Simulation summary

[r2SCANh] LiPbNdIrO₆ (P2₁, #4): volume = 12 Å³/atom
[r2SCAN] Ba2SnO3 (P21/c): volume = 21 Å³/atom
[r2SCAN] pyrite-type MgTe2 (Pa-3): volume = 30 Å³/atom [experiment: volume 28.89 Å³/atom (diffraction)]
[r2SCAN] NaLaReTcO₆ (R3, #146): volume = 12 Å³/atom
[r2SCAN+rVV10] InSn2Sb (I-42d): volume = 35 Å³/atom
[r2SCAN] Ag₅Fe₃F₁₄ (R-3m, #166): volume = 14 Å³/atom
[r2SCAN+rVV10] Y₂Mn₂Te₅ (P6₃/mmc, #194): volume = 33 Å³/atom
[PBEsol] Ti₆AlSb (Pm-3, #200): volume = 17 Å³/atom
[r2SCAN] Pt₂TiGe (P6₃/mmc, #194): volume = 16 Å³/atom
[r2SCAN] W₉C (I4/mmm, #139): volume = 15 Å³/atom
[r2SCAN] La₃Si₃Sb (P2/m, #10): volume = 28 Å³/atom
[r2SCAN+U] AuHfTiO5 (P1): volume = 13 Å³/atom